Simulation summary

compound & space group & system & theory & remark & result & measured \\
\hline
tetragonal Ag₂CoI₄ & P4̄2m, No. 111 & up-up-down spin configuration & rVV10 & - & theoretical band gap 0.68 eV & - \\
monoclinic C₃H₉ClGe & P2₁/m, No. 11 & lattice fixed to that of C₃H₉ClSi & HSE06+D3 & - & theoretical band gap 6.85 eV & - \\
rhombohedral AlGaHfMgO₆ & R3, No. 146 & - & EV93 & - & average electron effective mass 0.44 mₑ & - \\
Mo4ZrSTe9 & Cm & - & LDA & doubtful: it includes the strain energy of another functional's geometry & ΔH_f -0.38 eV per atom & - \\
trigonal HfSe₁₀Sn₄ & P3̄m1, No. 164 & +1% biaxial strain parallel to (0001) & r²SCAN+D3(BJ) & - & ε_⊥ (normal to the (0001) plane) -0.787 % & - \\
NiAs-type IrSn & P63/mmc & +1.5% biaxial strain in the (11-20) plane, other dimensions held & BEEF-vdW & - & theoretical band gap 0.00 eV & - \\
trigonal Fe₃Pt₂Rh & P3m1, No. 156 & - & MACE-MPA-0 (machine-learned potential) & - & G_Hill 51.67 GPa; Young's modulus (Voigt–Reuss–Hill average) 141.0 GPa; elastic modulus C11 289.1 GPa; elastic modulus C12 162.9 GPa; elastic modulus C13 102.0 GPa; elastic modulus C33 259.6 GPa & - \\
monoclinic Mo₂ReS₄Se₂ & Cm, No. 8 & - & r²SCAN+D3(BJ) & doubtful: the average over energy may be far from the value at the Fermi level itself, and can even change the other way & average DOS within approximately ±0.2 eV of the Fermi level 0.553 states/eV per atom & - \\
tetragonal AgBa₂CuF₂Te₂ & P4̄m2, No. 115 & - & HSE06 & - & theoretical band gap 2.43 eV & - \\
cubic IrPd₃ & Pm3̄m, No. 221 & lattice fixed to that of IrRh₃ & HSE12s & - & theoretical band gap 0.00 eV & - \\
In4Al2P3As3 & P3m1 & - & r2SCAN & - & average electron effective mass 0.09 mₑ & - \\
tetragonal Co₅NbTi₄ & P4/mmm, No. 123 & at p = 8 GPa & PBEsol & - & relative volume variation -3.498 % & - \\
hexagonal B₂Ru₃U & P6/mmm, No. 191 & - & LDA & - & theoretical band gap 0.00 eV & - \\
BaPdS2O & Cmcm & - & r²SCAN+D3(BJ)-ATM & - & volume 20.0 Å3/atom & - \\
tetragonal Ag₃LaZr₂ & P4/mmm, No. 123 & - & LDA & - & average DOS within approximately ±0.2 eV of the Fermi level 1.127 states/eV per atom & - \\
hexagonal Al₃Hf₃PdPt₂ & P6̄2m, No. 189 & - & SevenNet-l3i5 (machine-learned potential) & - & ΔH_f -0.97 eV per atom & - \\
tetragonal B₂Fe₅Si & I4/mcm, No. 140 & +2.4% uniaxial deformation along [100] & PBEsol & - & volume 9.4 Å3/atom & - \\
cubic CMn₄ & Pm3̄m, No. 221 & - & SevenNet-l3i5 (machine-learned potential) & - & incompressibility 88 GPa & - \\
rhombohedral CS₁₄ & R3̄m, No. 166 & at p = 1.5 GPa & HSE06+D3(BJ) & - & volume 22.5 Å3/atom & CS14 (R-3m) at ambient pressure: volume = 25.30 Å³/atom (diffraction) \\
orthorhombic CaO₃Zn₂ & Immm, No. 71 & - & LDA & - & volume 11.0 Å3/atom & - \\
orthorhombic Al₂MgO₄ & Cmcm, No. 63 & biaxially strained by +3.6% in the (001) plane, cell otherwise fixed & rigid-ion Morse (force field) & - & E(ε) − E(0) 35.07 meV atom⁻¹; average in-plane normal stress (+ tensile, − compressive) 16.67 GPa & - \\
triclinic C₇H₉NO₂S & P1, No. 1 & at p = 2 GPa & PET-OMAD-S+D3(BJ) (machine-learned potential) & without LO-TO splitting & highest-frequency Γ mode without LO–TO splitting 3347 cm^-1 & - \\
tetragonal Ir₂PtZr & P4/mmm, No. 123 & - & vdW-DF-cx & - & average DOS within approximately ±0.2 eV of the Fermi level 0.483 states/eV per atom; average band velocity magnitude at E_F 5.808 10⁵ m/s; G_Hill 160.0 GPa; Young's modulus (Voigt–Reuss–Hill average) 404.2 GPa; elastic modulus C11 447.3 GPa; elastic modulus C12 195.6 GPa & - \\
monoclinic In₆S₇ & P2₁/m, No. 11 & -1.5% biaxial strain parallel to (001) & r2SCAN & - & longest In bond length in the first coordination shell 3.065 Å; ε_⊥ (normal to the (001) plane) 1.517 % & - \\
trigonal Hf₂Se₁₀TiV₂ & P3̄m1, No. 164 & - & PBEsol+DMFT & - & largest screened d-shell local moment in the paramagnetic phase 1.151 μB; largest instantaneous d-electron local moment 2.066 μB; m*/m_band 2.042 & - \\
trigonal STl₂ & P3̄m1, No. 164 & lattice fixed to that of Tl₂Se & r2SCAN & - & elastic modulus C33 9.94 GPa; elastic modulus C44 10.74 GPa; Hill-averaged Poisson ratio 0.260; v_L (polycrystal) 1.694 km/s; S-wave velocity of the polycrystalline material 0.965 km/s; Debye temperature from elastic constants 99.30 K & - \\
orthorhombic GaInMo₂O₈ & Imm2, No. 44 & at p = 2.5 GPa & PBEsol+DMFT & - & largest screened d-shell local moment in the paramagnetic phase 1.358 μB; largest instantaneous d-electron local moment 1.951 μB & - \\
monoclinic C₆H₈N₈O₈ & C2/m, No. 12 & at p = 6 GPa & rVV10 & doubtful: the cell isn't fully relaxed & m_h* (harmonic average over directions) 0.967 mₑ & - \\
orthorhombic CaPb₄Pd & Cmcm, No. 63 & lattice fixed to that of CaPdIn₄ & r2SCAN & - & mean NN distance 2.851 Å; mean first-shell distance at the Pb site 3.140 Å & - \\
orthorhombic Ni₅Ru₃ & Cmmm, No. 65 & - & PBEsol & - & ΔH_f 0.14 eV per atom & - \\
trigonal IrMoO₆Ru & P3̄m1, No. 164 & at p = 6 GPa & PBEsol & doubtful: the cell isn't fully relaxed & average DOS within approximately ±0.4 eV of the Fermi level 0.372 states/eV per atom; spin polarization around the Fermi energy -26.68 %; maximum site-projected spin moment 1.055 μB & - \\
orthorhombic CaCd₂SSe₂ & Imm2, No. 44 & - & PBEsol & - & m_h* (harmonic average over directions) 1.307 mₑ; G_Hill 8.69 GPa; Young's modulus (Voigt–Reuss–Hill average) 24.58 GPa; Hill-averaged Poisson ratio 0.414; v_L (polycrystal) 3.686 km/s & - \\